compound  symmetry  case  theory  remark  result  observed
W14TaMo  I-42m  -  LDA  -  volume 15.7 Å³/atom  -
LiZnP  F-43m  -  LDA  -  birefringence (extraordinary less ordinary index) 0.000  -
SrSnS3  Pnma  (010) surface, 3.9 Å film  PBE  -  calculated band gap 2.63 eV  -
Ca2Au2Pb  P4/mbm  As substituting for Pb, 1 in 6  revPBE+D3(BJ)  -  density of states within about 0.4 eV of the Fermi level 0.397 states/eV per atom  -
4H-zinc sulphide  -  indium substitutional on zinc ($\mathrm{In_{Zn}}$) (site 1 of 2), 1/16 substitution  r2SCAN+rVV10  doubtful: the moment doesn't fit the electron count, so bands are partly filled on this k-mesh  net spin moment of the cell 0.778 μB; largest spin moment on one atom 0.146 μB  -
rhombohedral TiZrN$_2$  R$\bar{3}$m  tungsten substitutional on zirconium ($\mathrm{W_{Zr}}$), 1/7 substitution  SevenNet-l3i5 (machine-learned potential)  -  substitution energy 3.55 eV  -
3C-aluminum nitride  -  phosphorus substitutional on nitrogen ($\mathrm{P_{N}}$), 1/27 substitution  PBEsol  -  lattice constant a 4.418 Å; mean distance from the doped site to its 4 nearest neighbours 2.175 Å; change in volume per atom 2.812 %  -
Sn$_3$SiS$_4$Se$_4$  -  free-standing 2D crystal  HSE06@PBE  -  calculated band gap 1.24 eV  -
marcasite chromium diantimonide(010) surface  -  13.5 Å thick film  LDA  -  net magnetic moment 0.91 μB/atom  -
CdSnSb2  R3m  (11-20) surface, 6.9 Å film  PBE  -  density of states within about 0.2 eV of the Fermi level 0.548 states/eV per atom  -
L10 FeNi  -  -  PBE  -  net magnetic moment 1.60 μB/atom  Fe0.5Ni0.5 (alloy, Fm-3m): saturation moment per atom 1.56 μB (single crystal, 300 K, disordered, volume magnetization)
cubic TiZrBa$_2$O$_6$  Fm$\bar{3}$m  -  MACE-MPA-0+D3(BJ) (machine-learned potential)  -  volume 14.0 Å³/atom  -
maslovite (BiPtTe)  -  -  r²SCAN  -  density of states within about 0.4 eV of the Fermi level 0.435 states/eV per atom  -
Ta5NbC3N3  Imm2  neutral C-on-N antisite (next to 5 Ta), 36-atom cell, from the pure elements  PBEsol  -  formation energy 2.61 eV  -
monoclinic NiCoSi$_2$  P2$_1$  -  PBEsol  -  lattice constant a 4.413 Å; lattice constant b 4.419 Å; lattice constant c 4.422 Å; density 6.693 g/cm³; mean distance to the nearest neighbour 2.317 Å; β of the conventional cell 90.24 °  -
trigonal GaIn$_2$N$_3$  P3m1  cadmium substitutional on indium ($\mathrm{Cd_{In}}$) (site 4 of 4), 1/12 substitution  PET-OMat-S (machine-learned potential)  -  substitution energy 1.81 eV  -
trigonal Pb$_3$S$_2$Se  P$\bar{3}$m1  tin substitutional on lead ($\mathrm{Sn_{Pb}}$) (site 1 of 4), 1/18 substitution  PBE  -  calculated widest gap near the Fermi level 0.216 eV; calculated gap between filled and empty levels 0.216 eV  -
trigonal Te  P3121  (10-11) surface, 11.6 Å film  PBE+D3(BJ)  doubtful: it includes the strain energy of another functional's geometry  surface energy 0.77 J/m2  -
monoclinic NbTa$_5$C$_6$  P2/m  phosphorus substitutional on carbon ($\mathrm{P_{C}}$) (site 3 of 4), 8.33% P-doped  optB86b-vdW  -  density of states within about 0.4 eV of the Fermi level 0.300 states/eV per atom  -
orthorhombic Al$_3$CoTi$_2$  Pmm2  gallium substitutional on aluminum ($\mathrm{Ga_{Al}}$) (site 5 of 6), 16.7% Ga-doped  PBEsol  -  density of states within about 0.4 eV of the Fermi level 0.795 states/eV per atom; spin polarisation near the Fermi level -1.06 %; net spin moment of the cell 1.286 μB; largest spin moment on one atom 0.860 μB  -
orthorhombic lanthanum gallate  -  -  PBE+D3  -  calculated band gap 3.66 eV  band gap 4.4 eV
tetragonal AlNiRuTa(110) surface  P4mm  6.4 Å thick film  PBE  -  density of states within about 0.2 eV of the Fermi level 0.847 states/eV per atom  -
ZnCdP4  F222  -  PET-OMAD-S (machine-learned potential)  -  energy of mixing from CdP2 and ZnP2 in the I4122 structure -1.001 meV/atom  -
cubic AlNiCoRu  F$\bar{4}$3m  neutral aluminum vacancy defect ($\mathrm{Vac_{Al}}$), 32 atoms per supercell, pure elements as reference  PBEsol  -  formation energy 3.37 eV  -